Calculated properties

With GGA-PBEsol, we obtain for rhombohedral KYO2 (R-3m) a calculated Eg^dir of 4.206 eV. Calculations on monoclinic Hf2ZrGeO8 (Cm) with HSE yield a calculated Eg^dir of 4.419 eV. Calculations on CdI2-type magnesium dibromide (+1% biaxial strain in the (0001) plane) with r²SCAN yield a calculated Eg^dir of 4.951 eV. When unstrained MgBr2 (P-3m1) is measured, the band gap is 8.2 eV. With GGA-PBEsol, we obtain for tetragonal Ba2ZrTiO6 (P4/mmm) (+3% uniaxial strain along [110], other dimensions held) a calculated Eg^dir of 2.279 eV. With GGA-PBEsol, we obtain for orthorhombic Cu2WS2Se2 (Fmm2) a calculated Eg^dir of 1.307 eV. Calculations on chalcopyrite magnesium silicon arsenide with PBE0@PBE yield a calculated Eg^dir of 2.370 eV. Measurements on it find an optical gap of 1.83 eV (at an unstated temperature). Calculations on orthorhombic La2NBr3 (Ibam) (at 3 GPa) with HSE06@PBE yield a calculated Eg^dir of 4.282 eV. Calculations on HfZrO4 (P-4m2) with r²SCAN yield a calculated Eg^dir of 4.925 eV.